PBE run on AgPd(IO3)3 (P-1) (remark: it relaxed far from the starting structure) finished: a = 7.488 angstrom, unit-cell parameter b = 8.911 angstrom, cell parameter along the c axis = 8.198 angstrom, α = 65.83 °, β angle = 81.86 °, unit-cell parameter γ = 88.71 °
HSE06 run on β-UO3 (P21) finished: volume = 15 Å³ per atom; vs experiment: UO3 (Pm-3m): volume = 17.82 Å³/atom (diffraction)
HSEsol run on molybdenum tribromide (Pmmn) finished: theoretical E_gap = 2.6 eV
r²SCAN run on rock salt europium telluride finished: a = 6.524 angstrom; vs experiment: a = 6.603 Å (NaCl type)
B3LYP run on La10OSe14 (I41/acd) finished: ΔH_f = -2.4 eV atom⁻¹
r2SCAN+D3 run on cesium arsenide (P63cm) finished: ΔH_f = -0.4 eV atom⁻¹
PBE run on orthorhombic indium vanadate finished: bulk modulus K = 78 GPa; vs experiment: bulk modulus = 69 GPa (CrVO4-type)
PET-MAD, Reuss's bound at 300 K, on a structure that the potential relaxed and DFT didn't run on zinc blende aluminum arsenide (F-43m) finished: bulk modulus K = 67 GPa; vs experiment: bulk modulus = 77 GPa (zincblende)